Calculated properties

tetragonal Al4RhRu3 [P4/mmm, No. 123] by r2SCAN -> lattice constant a 2.976 Å, lattice constant c 11.96 Å
tetragonal Al2As3In2P [P-4m2, No. 115] by r2SCAN -> lattice constant a 4.123 Å, lattice constant c 11.70 Å, density 4.502 g/cm³, mean distance to the nearest neighbour 2.500 Å, mean distance from P to its 4 nearest neighbours 2.548 Å
monoclinic CN2Zn [C2, No. 5], Ge dopant on a C site (Ge_C), 1 out of 8 by HSE06 -> lattice constant a 8.968 Å, lattice constant c 5.481 Å, mean distance from the doped site to its 2 nearest neighbours 1.665 Å, change in volume per atom 2.458 %
tetragonal Ge2Ni2PdRh [P4mm, No. 99] by r2SCAN -> lattice constant a 3.559 Å, lattice constant c 6.237 Å
triclinic O6Sr2TaZr [P-1, No. 2], vanadium dopant on a Ta site, 1 out of 4 by r2SCAN -> lattice constant a 5.731 Å, lattice constant b 5.730 Å, lattice constant c 5.742 Å, mean distance from the doped site to its 6 nearest neighbours 2.071 Å, change in volume per atom -0.820 %
rhombohedral CoFe3Nb2 [R-3m, No. 166], Ni dopant on a Fe site (Ni_Fe), 1 out of 12 by PBEsol -> lattice constant a 4.694 Å, lattice constant c 11.72 Å, mean distance from the doped site to its 6 nearest neighbours 2.379 Å, change in volume per atom 0.239 %
wurtzite MgTe [P63mc], Hf substituting for Mg, 1 in 18 by HSE06 -> lattice constant a 4.589 Å, lattice constant c 7.451 Å, mean distance from the doped site to its 4 nearest neighbours 2.858 Å, change in volume per atom 0.591 %
cubic CaF6Ti [Fm-3m, No. 225] by HSE06 -> lattice constant a 8.262 Å, density 2.378 g/cm³, mean distance to the nearest neighbour 1.917 Å, shortest distance between two atoms 1.868 Å
monoclinic Al2CaO6Si [Cc, No. 9], Ge dopant on a Si site (Ge_Si), 1 out of 4 by r2SCAN -> lattice constant a 9.679 Å, lattice constant b 8.640 Å, lattice constant c 5.286 Å, mean distance from the doped site to its 4 nearest neighbours 1.748 Å, change in volume per atom 1.034 %
Rb2N3I [P4/mbm], Te substituting for I, 1 in 8 by HSE06 -> lattice constant a 6.330 Å, lattice constant c 8.229 Å, mean distance from the doped site to its 18 nearest neighbours 4.116 Å, change in volume per atom 0.305 %
tetragonal Ni9TiZr2 [P4/mmm, No. 123] by r2SCAN -> lattice constant a 3.676 Å, lattice constant c 10.97 Å
CdI2-type NiO2, Ta dopant on a Ni site (Ta_Ni), 1 out of 9 by r2SCAN+D3(BJ) -> lattice constant a 2.820 Å, mean distance from the doped site to its 6 nearest neighbours 1.983 Å, change in volume per atom 3.966 %
trigonal Co2Ga4Hf3 [P3, No. 143] by r2SCAN -> lattice constant a 6.553 Å, lattice constant c 3.786 Å
tetragonal Hf5Rh4Zn [P4/mmm, No. 123] by r2SCAN -> lattice constant a 3.314 Å, lattice constant c 15.75 Å, density 13.14 g/cm³, mean distance to the nearest neighbour 2.817 Å, shortest distance between two atoms 2.812 Å
Sb4Se3Te3, Si dopant on a Sb site (Si_Sb) (site 2 of 4) in a sheet, 1 out of 8 by r2SCAN -> lattice constant a 4.136 Å, lattice constant b 7.194 Å, height between the outermost atoms 7.159 Å, mean distance from the doped site to its 6 nearest neighbours 2.754 Å, change in area per atom -0.947 %
hexagonal InNiY [P-62m, No. 189] by r2SCAN -> lattice constant a 7.434 Å, lattice constant c 3.767 Å, density 7.251 g/cm³, mean distance to the nearest neighbour 2.788 Å, mean distance from Y to its 11 nearest neighbours 3.100 Å [observed: a = 7.486, c = 3.784 Å (Fe2P type)]
rhombohedral CoGaPtTi [R3m, No. 160] by PBEsol -> lattice constant a 4.259 Å, lattice constant c 10.41 Å
tetragonal AlAu4 [I4/m, No. 87] by PBEsol -> lattice constant a 7.221 Å, lattice constant c 3.170 Å
hexagonal As2MnSc6 [P-62m, No. 189] by r2SCAN -> lattice constant a 7.274 Å, lattice constant c 3.884 Å, density 4.427 g/cm³, mean distance to the nearest neighbour 2.767 Å, shortest distance between two atoms 2.608 Å
tetragonal CaCu2Sr2 [P4/mbm, No. 127], Y dopant on a Ca site (Y_Ca), 1 out of 6 by r2SCAN -> lattice constant a 8.047 Å, lattice constant c 4.595 Å, mean distance from the doped site to its 4 nearest neighbours 3.155 Å, change in volume per atom -0.891 %
Y2CuS2Te2O14 [P-1] by r2SCAN -> lattice constant a 5.163 Å, lattice constant b 7.847 Å, lattice constant c 8.132 Å [observed: a = 5.165, b = 7.815, c = 8.101 Å (298 K, X-ray diffraction, on the paper's own axes)]
TiCr2Pt9 [P4/mmm], Fe substituting for Cr, 1 in 8 by PBEsol -> lattice constant a 3.878 Å, lattice constant c 11.62 Å, mean distance from the doped site to its 12 nearest neighbours 2.739 Å, change in volume per atom -0.002 %
Ga2AsSb [P1], Ge substituting for Ga (site 8 of 8), 1 in 16 by r2SCAN -> lattice constant a 4.202 Å, lattice constant b 7.238 Å, lattice constant c 14.47 Å, mean distance from the doped site to its 4 nearest neighbours 2.592 Å, change in volume per atom 1.124 %
orthorhombic CaO4Ti2 [Cmcm, No. 63], vanadium dopant on a Ti site, 1 out of 12 by r2SCAN -> lattice constant a 3.067 Å, lattice constant b 9.734 Å, lattice constant c 10.05 Å, mean distance from the doped site to its 6 nearest neighbours 2.094 Å, change in volume per atom 0.315 %
Al2GeTe [I-42d] by HSE06 -> lattice constant a 5.984 Å, lattice constant c 11.98 Å, density 3.937 g/cm³, mean distance to the nearest neighbour 2.528 Å, shortest distance between two atoms 2.456 Å
tetragonal Cu2TaZn3 [P4/mmm, No. 123] by r2SCAN -> lattice constant a 2.847 Å, lattice constant c 10.01 Å, density 10.32 g/cm³, mean distance to the nearest neighbour 2.569 Å, shortest distance between two atoms 2.520 Å
monoclinic Ga8In2P5Sb5 [Cm, No. 8], Pb dopant on an In site (Pb_In) (next to 2 P and 2 Sb), 1 out of 4 by r2SCAN -> lattice constant a 34.27 Å, lattice constant b 4.178 Å, lattice constant c 7.213 Å, mean distance from the doped site to its 4 nearest neighbours 2.813 Å, change in volume per atom 0.903 %
tetragonal Ge3La2MnRh4 [P-4m2, No. 115] by r2SCAN (remark: not the ground state) -> lattice constant a 4.211 Å, lattice constant c 10.50 Å
cubic AgLaYZn [F-43m, No. 216], Li dopant on an Ag site (Li_Ag), 1 out of 8 by r2SCAN -> lattice constant a 7.411 Å, mean distance from the doped site to its 8 nearest neighbours 3.241 Å, change in volume per atom 0.138 %
monoclinic Ga4S7Sn [Pc, No. 7], Cl dopant on a S site (Cl_S) (site 4 of 7), 1 out of 14 by r2SCAN -> lattice constant a 7.344 Å, lattice constant b 6.577 Å, lattice constant c 12.46 Å, mean distance from the doped site to its 3 nearest neighbours 2.552 Å, change in volume per atom 3.094 %
trigonal CdSb2 [P-3m1, No. 164] by r2SCAN -> lattice constant a 4.199 Å, lattice constant c 5.549 Å
rhombohedral Ca4Pt3 [R-3m, No. 166] by r2SCAN -> lattice constant a 4.900 Å, lattice constant c 24.01 Å, density 7.441 g/cm³, mean distance to the nearest neighbour 2.993 Å, shortest distance between two atoms 2.993 Å